{"compound": "Fe4CdB4Pb", "space_group": "Cmmm", "system": "at 8 GPa", "method": "GGA-PBE", "calculated electronic band gap [eV]": 0.0}
{"compound": "ZnCdSSe", "space_group": "P3m1", "system": "(11-20) plane strained biaxially by +1.5%", "method": "HSE06@PBE", "calculated electronic band gap [eV]": 1.5, "measured": "Cd0.5Zn0.5S0.5Se0.5 (wurtzite, P63mc): band gap = 2.45 eV (film, 300 K, optical transmission)"}
{"compound": "bismuth niobate", "space_group": "Cmmm", "method": "GGA-PBEsol", "calculated electronic band gap [eV]": 1.3, "measured": "BiNbO4 (phase not stated): band gap = 3.5 eV"}
{"compound": "AlScN2", "space_group": "C2/m", "system": "-1% uniaxial strain parallel to [001]", "method": "GGA-PBEsol", "calculated electronic band gap [eV]": 0.6}
{"compound": "RuMnP2", "space_group": "P2_1/m", "system": "(100) plane strained biaxially by -1.5%", "method": "r²SCAN", "calculated electronic band gap [eV]": 0.0}
{"compound": "PtCo3Fe4", "space_group": "P4/mmm", "system": "lattice fixed to that of Fe4Co3Ni", "method": "LAK", "calculated electronic band gap [eV]": 0.0}
{"compound": "hexagonal yttrium oxide", "space_group": "P-3m1", "method": "r²SCAN", "calculated electronic band gap [eV]": 4.7, "measured": "Y2O3 (cubic, Ia-3): band gap = 5.6 eV"}
{"compound": "SiGe", "space_group": "Cm", "method": "HSE03", "calculated electronic band gap [eV]": 1.0, "measured": "Si0.5Ge0.5 (alloy, amorphous): optical gap = 1.43 eV (film, hydrogenated a-Si,Ge:H, about 50 at.% Ge, magnetron sputtered, Tauc plot)"}
{"compound": "fluorite-type Al2Cu", "space_group": "Fm-3m", "system": "-0.5% biaxial strain in the (111) plane", "method": "GGA-PBEsol", "calculated electronic band gap [eV]": 0.0, "measured": "unstrained Al2Cu (Al2Cu type, I4/mcm): band gap = 0 eV (a metal, no gap)"}
{"compound": "thallium bismuth sulfide", "space_group": "R-3m", "method": "r²SCAN", "calculated electronic band gap [eV]": 0.7, "measured": "band gap = 0.4 eV"}
{"compound": "MgSeO4", "space_group": "Cmcm", "method": "GGA-PBE", "calculated electronic band gap [eV]": 2.9}
{"compound": "tausonite (strontium titanate)", "system": "+1.6% uniaxial strain parallel to [111]", "method": "GW (G0W0@PBE)", "calculated electronic band gap [eV]": 3.2, "measured": "unstrained SrTiO3 (cubic perovskite, Pm-3m): band gap = 3.3 eV (indirect, approximate)"}
{"compound": "PbZrO2Se", "space_group": "P4/mmm", "system": "at 2.5 GPa", "method": "HSE06@PBE", "calculated electronic band gap [eV]": 1.4}
{"compound": "Sn2PI", "space_group": "Pmc2_1", "method": "rev-vdW-DF2", "calculated electronic band gap [eV]": 0.0}
{"compound": "ferroelectric lithium niobate", "system": "(11-20) plane strained biaxially by +2.4%", "method": "HSE06@PBE", "calculated electronic band gap [eV]": 5.4, "measured": "unstrained LiNbO3 (R3c): band gap = 3.76 eV (powder, diffuse reflectance)"}
{"compound": "SnTiBa2O6", "space_group": "Pmm2", "method": "HSE", "calculated electronic band gap [eV]": 3.6}